CaZn2 [No. 191] (-2% biaxial strain in the (0001) plane) was studied in DFT (PBE), where its V/N equals 21.9 A^3/atom.
AuSScSe [No. 160] was studied in PET-OMat-S (machine-learned potential), where its V/N equals 20.7 A^3/atom.
HfO6Sr2Ti [No. 25] was studied in MACE-MPA-0 (machine-learned potential), where its V/N equals 13.4 A^3/atom.
Within DFT (r2SCAN), In2AlGaO6 [R3] is found to have a V/N of 10.8 A^3/atom.
Within r²SCAN+D3(BJ), AlBP2 [No. 160] is found to have a V/N of 15.9 A^3/atom.
W2Cr [P-3m1] was studied in MACE-MPA-0 (machine-learned potential), where its V/N equals 15.1 A^3/atom.
Within DFT (PBE), AlCGaO [No. 160] is found to have a V/N of 12.5 A^3/atom.
Mo3Re7 [No. 156] (at 5 GPa) was studied in DFT (PBEsol), where its V/N equals 14.7 A^3/atom.
RuO2 [P42/mnm] (at 6 GPa) was studied in WC, where its V/N equals 10.2 A^3/atom. When RuO2 (P42/mnm) at ambient pressure is measured, the volume is 10.46 Å³/atom (diffraction).
Within DFT (PBE), N2ScTi [No. 123] is found to have a V/N of 10.5 A^3/atom.
BiO3Sc [No. 156] was studied in DFT (LDA), where its V/N equals 12.6 A^3/atom. In the lab, BiO3Sc (C2) shows a volume of 13.73 Å³/atom (diffraction).
N6SnTi5 [No. 12] was studied in PET-OMat-S (machine-learned potential), where its V/N equals 10.2 A^3/atom.